Calculated properties

Within r²SCAN, Rh3PdIn4 (space group R-3m) is found to have a mean atoms-in-molecules (AIM) basin volume for Rh of 18.3 Å3, a mean atoms-in-molecules (AIM) basin volume for Pd of 17.7 Å3 and a mean atoms-in-molecules (AIM) basin volume for In of 15.3 Å3.
Zr2Br3Cl3 (space group P-62m) was studied in r2SCAN+rVV10, where its hole effective mass along [001] equals 0.088 m_0.
Ca5Ge2P (space group #55) was studied in r²SCAN, where its real part of the dielectric function at 633 nm equals 12 and its imaginary relative permittivity (2nk) at 633 nm equals 13.
TbMoO4Br (space group #2) was studied in r²SCAN, where its C44 equals 11.1 GPa, its C55 equals 29.5 GPa, its C66 equals 12.3 GPa, its C14 equals -3.2 GPa, its C15 equals 9.0 GPa and its C16 equals 4.3 GPa.
Within r²SCAN, ScMg14In (space group P4/mmm) is found to have a real part of the dielectric function at 633 nm of -27 and an imaginary relative permittivity (2nk) at 633 nm of 12.
InTe (space group #160) was studied in r2SCAN+rVV10, where its calculated direct-gap volume deformation potential a_V equals 0.20 eV and its bulk modulus B equals 21.1 GPa. Experiment gives InTe (I4/mcm) a bulk modulus of 28.7 GPa (high-pressure diffraction).
Within r²SCAN, SrCaAl2Si2 (space group #164) is found to have an unscreened Drude plasma energy of 4.06 eV, a smallest principal Drude plasma energy ħω_p of 3.06 eV, a lowest bulk plasmon energy of 13.11 eV, a fraction of incident sunlight absorbed by an opaque specimen of 57 %, a T_vis of a 10 nm film of 42 % and an energy width ΔE of the hyperbolic window of 0.08 eV.
Zr6AuSb2 (space group #189) was studied in r²SCAN, where its Zr 4d projected DOS at the Fermi level (states/eV per Zr atom) equals 0.79, its Au 5d projected DOS at the Fermi level (states/eV per Au atom) equals 0.13, its Sb 5s projected DOS at the Fermi level (states/eV per Sb atom) equals 0.007 and its Sb 5p projected DOS at the Fermi level (states/eV per Sb atom) equals 0.074.
ZrTaMn2 (space group #123) was studied in r²SCAN, where its slope of ln(magnetic moment) vs. ln(volume) equals 6.04 and its bulk modulus B equals 188 GPa.
Within r²SCAN, Hf2V3Ru (space group #166) is found to have a volume-normalized absorption cross section of a small nanosphere in water (400–700 nm) of 11 μm²/μm³ and a volume-normalized absorption cross section of a small nanosphere in water (700–1350 nm) of 2.9 μm²/μm³.
Within r2SCAN+rVV10, Co2PdTa4S12 (space group #12) is found to have a C46 of -1.1 GPa.
Within r²SCAN, SrNiGa6 (space group #123) is found to have a mean atoms-in-molecules (AIM) basin volume for Sr of 18.6 Å3, a mean atoms-in-molecules (AIM) basin volume for Ni of 15.0 Å3 and a mean atoms-in-molecules (AIM) basin volume for Ga of 18.8 Å3.
Ca3CdON2 (space group #123) was studied in r²SCAN, where its ab-plane effective electron mass equals 0.56 m_0 and its electron m* (∥ c) equals 4.5 m_0.
Ba12P6N (space group #148) was studied in r2SCAN+rVV10, where its electron population outside the atomic regions per formula unit equals 0.21.
Ge4SeS3 (space group P-1) was studied in r2SCAN+rVV10, where its in-plane m_e* equals 0.76 m_0, its density of states effective mass for electrons equals 0.91 m_0, its effective density of states for electrons at T = 300 K equals 2.2e+19 cm⁻³, its E_CB2 − E_CB1 equals 0.00 eV, its hole effective mass m_h* equals 1.0 m_0 and its hole mass m_h along the layers equals 1.6 m_0.
Rb3Dy2TmS6 (space group #12) was studied in r2SCAN+rVV10, where its energy separation ΔE to the next valence band equals 0.00 eV.